First-principles data

- Co3RhFe4 [No. 123], -3.6% (001) biaxial strain: DFT-PBEsol cell length a 3.869 Å, c-axis lattice parameter 6.057 Å, density ρ 9.212 g/cm^3, mean nearest-neighbor separation 2.436 Å, distance from cobalt to the closest atom in its first coordination shell 2.415 Å, longest Co–neighbour distance in the first coordination sphere 2.500 Å
- Cs4P3Cl3 [No. 8]: DFT-PBEsol (remark: doubtful) hole effective mass mh* harmonically averaged over directions 6.233 m_e
- Al2Ta3Sc3N2 [No. 38], ε_[100] = +3%, uniaxial: DFT-PBEsol volume 16 Å³/atom
- BePbS2 [No. 140]: r²SCAN+rVV10 ΔEf -0.8 eV per atom
- MoW3Se8 [No. 25], ε_[010] = +1.5%, uniaxial: GFN1-xTB (tight binding) electron effective mass 0.70 m_e
- Ti2Zr3Ge3 [No. 193]: PET-OMat-S (machine-learned potential) ΔEf -0.8 eV per atom
- W2Ta2Se5Te3 [No. 156]: LDA (VWN) electronic DOS in a window of about ±0.4 eV centered on the Fermi energy 0.401 states/eV per atom
- NaLiGa2Se4 [C2221], +1.5% uniaxial strain along [010], other dimensions held: DFT (LDA) theoretical smallest valence-to-conduction band gap at the same k-point 1.718 eV
- TiWRu2 [P4/mmm]: DFT-r2SCAN electronic DOS in a window of about ±0.2 eV centered on the Fermi energy 0.647 states/eV per atom, mean magnitude of the group velocity on the Fermi surface 4.904 10⁵ m/s
- silver antimony disulfide (AgSbS2) [No. 47], +2.4% (001) biaxial strain: DFT-PBEsol theoretical electronic band gap 0.0 eV; vs experiment: unstrained AgSbS2 (miargyrite, monoclinic, Cc): band gap = 1.72 eV (powder, diffuse reflectance spectroscopy)
- CdSrF4 [No. 123]: DFT-r2SCAN theoretical electronic band gap 4.8 eV
- Zn3BeS4 [No. 156]: DFT-PBEsol electron effective mass 0.21 m_e
- hexagonal lanthanum(III) oxide, -0.5% (0001) biaxial strain: DFT-HSE06 theoretical smallest valence-to-conduction band gap at the same k-point 5.419 eV; vs experiment: La2O3 (C-form, Ia-3): optical gap = 5.6 eV (film, onset of strong absorption, UV absorption edge)
- Cd4SeTe3 [No. 121]: DFT-r2SCAN density ρ 5.635 g/cm^3, mean nearest-neighbor separation 2.738 Å, cell length a 6.455 Å, c-axis lattice parameter 12.89 Å, ⟨d⟩ from the Cd site to its 4 NNs 2.795 Å
- molybdenum(IV) sulfide (MoS2), isolated sheet, biaxially strained in plane by +1.2%: PET-OMat-S (machine-learned potential) (remark: without LO-TO splitting) ω_max(Γ) 454 cm⁻¹
- h-BN [P63/mmc], +2% uniaxial strain along [1-100]: rev-vdW-DF2 volume 9 Å³/atom; vs experiment: unstrained BN (P63/mmc): volume = 9.04 Å³/atom (diffraction)
- Al2Ni3 [No. 123]: DFT-r2SCAN total magnetic moment per atom 0.0 Bohr magnetons per atom
- iron monoantimonide (FeSb) [No. 194], moments aligned ferromagnetically: DFT-PBEsol cell length a 3.962 Å, c-axis lattice parameter 4.944 Å, density ρ 8.777 g/cm^3, mean nearest-neighbor separation 2.536 Å; vs experiment: FeSb (NiAs type, P63/mmc): a = 4.1, c = 5.1 Å; FeSb (hexagonal, P63/mmc): density = 8.05 g/cm³ (X-ray diffraction)
- RuZrSr2O6 [No. 127]: MS2 (remark: doubtful: it includes the strain energy of another functional's geometry) ΔE vs. I4/m order 34.27 meV/atom
- SnGeTe2 [No. 123], +1% (100) biaxial strain: DFT-PBE volume 31 Å³/atom
- SnHf2SiO8 [No. 119], ε_[110] = -1.2%, uniaxial: DFT-PBE volume 12 Å³/atom
- omeiite (OsAs2): vdW-DF-cx+U G_VRH 124.0 GPa, polycrystalline Young's modulus (Hill) 302.6 GPa, Hill-averaged Poisson ratio 0.220, isotropic aggregate VP 5.598 km/s, polycrystalline transverse sound velocity 3.353 km/s, Debye temperature from elastic wave velocities 429.0 K
- PbMg2SbBr3 [No. 123], at 1 GPa: DFT (LDA) cell length a 5.728 Å, c-axis lattice parameter 5.900 Å, density ρ 5.296 g/cm^3, mean nearest-neighbor separation 2.864 Å, distance from magnesium to the closest atom in its first coordination shell 2.864 Å, longest Mg–neighbour distance in the first coordination sphere 2.950 Å
- strontium hydride fluoride (SrHF) [No. 216], -0.75% (001) biaxial strain: PET-OMAD-S+D3(BJ) (machine-learned potential) elastic strain energy 0.569 meV/atom, average of the two in-plane principal stresses (tension taken as positive) -0.782 GPa